DFT results

LiLuS2 (R-3m)
functional: PBEsol
effective mass of electrons: 0.40 mₑ

In3AlGaP2As3 (Pm), -1.6% uniaxial strain along [001]
functional: PBEsol
effective mass of electrons: 0.04 mₑ

CO2 (carbon dioxide) (Pbcn)
functional: HSE06+D3
effective mass of electrons: 0.71 mₑ

GdInS2 (R-3m)
functional: PBEsol
effective mass of electrons: 3.29 mₑ

AgCa2LaSe4 (Cmmm)
functional: PBEsol
remark: doubtful
effective mass of electrons: 0.55 mₑ

BaZrO3 (barium zirconium oxide) (P21/m), on the lattice of BaTiO3
functional: r²SCAN
effective mass of electrons: 0.59 mₑ

C3In3Sc (P63/mmc), on the lattice of ScGa3C3
functional: PBEsol
remark: doubtful
effective mass of electrons: 0.71 mₑ

AsGa5P2Sb2 (I-4m2)
functional: PBEsol
remark: doubtful: the gap is so narrow that the bands may be inverted
effective mass of electrons: 0.03 mₑ

C4H6O2 (Fdd2), at 2 GPa
functional: optPBE-vdW
effective mass of electrons: 1.64 mₑ

O7SnSr3Ti (I4mm)
functional: HSEsol
effective mass of electrons: 0.63 mₑ

NiO (nickelous oxide) (R-3m), +1.5% uniaxial strain along [1-100], other dimensions held
functional: PBEsol
remark: doubtful
effective mass of electrons: 0.92 mₑ

Bi2S3 (Pccn), +2.4% biaxial strain in the (001) plane
functional: r²SCAN
effective mass of electrons: 0.37 mₑ
experiment: Bi2S3 (Pnma): electron mass 0.76 m_e (polycrystal, 3.4e+19 carriers per cm³, 295 K)